Ni2CuSn in Ama2 by DFT-PBEsol → cell volume per atom 12.8 Å^3/atom; vs experiment: Ni2CuSn (Fm-3m): volume 13.05 Å³/atom (diffraction)
barium nickel sulfide BaNiS2 in P4/nmm by DFT-PBEsol → cell volume per atom 20.6 Å^3/atom; vs experiment: volume 21.82 Å³/atom (diffraction)
ordered In0.5Ga0.5S in R3m by SevenNet-l3i5+D3(BJ) (machine-learned potential) → cell volume per atom 24.0 Å^3/atom
GeSb2Se2Te2 in R3m by vdW-DF-cx → cell volume per atom 29.0 Å^3/atom
tin zinc selenide SnZnSe2 in R3m by PBE+D3(BJ) → cell volume per atom 26.7 Å^3/atom
o-silicon monophosphide by rev-vdW-DF2 → cell volume per atom 20.5 Å^3/atom; vs experiment: volume 20.64 Å³/atom (293 K, diffraction)
NiAgCu2 in P-3m1 by DFT-PBE → cell volume per atom 13.2 Å^3/atom
indium aluminum zinc oxide InAlZnO4 in R3m by MACE-MPA-0+D3(BJ) (machine-learned potential) → cell volume per atom 11.4 Å^3/atom
SiC in Iba2 by DFT-r2SCAN → cell volume per atom 10.1 Å^3/atom; vs experiment: SiC (24-layer polytype, R3m): volume 10.37 Å³/atom (diffraction)
HfTi2CN2 in Imm2 by DFT-r2SCAN → cell volume per atom 10.5 Å^3/atom
copper thallium sulfide Cu2TlS2 in I4/mmm by DFT-PBEsol → cell volume per atom 18.3 Å^3/atom; vs experiment: volume 19.09 Å³/atom (diffraction)
Al2SbAs in P-4m2 by SevenNet-0 (machine-learned potential) → cell volume per atom 26.5 Å^3/atom
Al5Ga3N8 in P-4 by MACE-MPA-0 (machine-learned potential) → cell volume per atom 11.0 Å^3/atom
Bi4Sb2Te9 in C2/m by PET-OMat-S+D3(BJ) (machine-learned potential) → cell volume per atom 33.3 Å^3/atom
Au2S3 in Fdd2 by DFT-PBE → cell volume per atom 21.8 Å^3/atom
niobium(IV) chloride (NbCl4) in C2/m by MACE-MPA-0+D3(BJ) (machine-learned potential) → cell volume per atom 25.2 Å^3/atom; vs experiment: volume 24.57 Å³/atom (diffraction)